First-principles data

MS0 gives Li4AuCu3 (space group No. 25) a calculated energy band gap of 0.0 eV.
DFT-r2SCAN gives CaAgSb (space group No. 62) ((001) in-plane biaxial strain of +1.5%) (remark: doubtful: the gap is so narrow that the bands may be crossed or inverted) a calculated energy band gap of 0.1 eV.
MACE-MPA-0 (machine-learned potential) predicts that a sheet of As5P (+3% biaxial strain in its plane) (remark: without LO-TO splitting) has a highest-frequency Γ mode without LO–TO splitting of 288 cm-1.
PBEsol+DMFT predicts that MnGe (space group No. 198) has a largest persistent d-electron local moment in the paramagnet of 1.259 μB, a largest instantaneous d-shell magnetic moment of 2.288 μB and a quasiparticle mass renormalization of 2.714.
PET-MAD-S 1.6+D3(BJ) (machine-learned potential) predicts that ordered Zn0.8Hg0.2Se0.2Te0.8 (space group No. 1) ((001) in-plane biaxial strain of +0.8%) has a V/N of 28 A^3/atom.
PBEsol+DMFT gives L12 Ni3Sn (space group Pm-3m) a largest persistent d-electron local moment in the paramagnet of 0.090 μB, a largest instantaneous d-shell magnetic moment of 0.986 μB and a quasiparticle mass renormalization of 1.610.
SevenNet-l3i5 (machine-learned potential) gives cubic perovskite KNiF3 ((001) in-plane biaxial strain of -0.75%) a V/N of 13 A^3/atom.
SevenNet-l3i5 (machine-learned potential) predicts that Pb3Be2S5 (space group No. 12) (remark: without LO-TO splitting) has a highest-frequency Γ mode without LO–TO splitting of 608 cm-1.
DFT-PBEsol predicts that HfWO5 (space group Pm) (+2% biaxial strain in the (001) plane, other dimensions held) has a calculated energy band gap of 1.5 eV.
DFT-r2SCAN predicts that W3B4 (space group No. 71) has a D_calc of 14.64 g/cc, a ⟨dNN⟩ of 2.028 Å, a cell length a of 3.067 Å, a lattice constant b of 3.160 Å, a c-axis lattice parameter of 13.92 Å and an average distance from the W site to its first coordination shell of 2.363 Å.
DFT-PBEsol predicts that Hf2TaV3C4 (space group No. 164) has a wavenumber of the lowest-lying optical phonon at the Brillouin zone centre (negative if imaginary) of -54.41 cm-1.
In experiments on GaTaO4 (P2/c), the band gap is 4.61 eV (powder, diffuse reflectance). WC gives wolframite-type GaTaO4 (space group P2/c) a calculated energy band gap of 3.4 eV.
PET-OMat-S (machine-learned potential) gives V3CuN (space group No. 221) a V/N of 12 A^3/atom.
When In2Si2O7 (C2/m) is measured, the density is 5112 kg/m³. DFT-r2SCAN predicts that In2Si2O7 (space group No. 14) has a D_calc of 5.039 g/cc, a ⟨dNN⟩ of 1.714 Å, a cell length a of 4.708 Å, a lattice constant b of 10.36 Å, a c-axis lattice parameter of 5.416 Å and a conventional unit-cell parameter β of 97.00 degrees.
BEEF-vdW predicts that SrRuAs (space group P4/nmm) has a V/N of 26 A^3/atom.
TASK predicts that orthorhombic Cu2ZnGeS4 has a mh* (harmonic average over directions) of 0.678 m_0.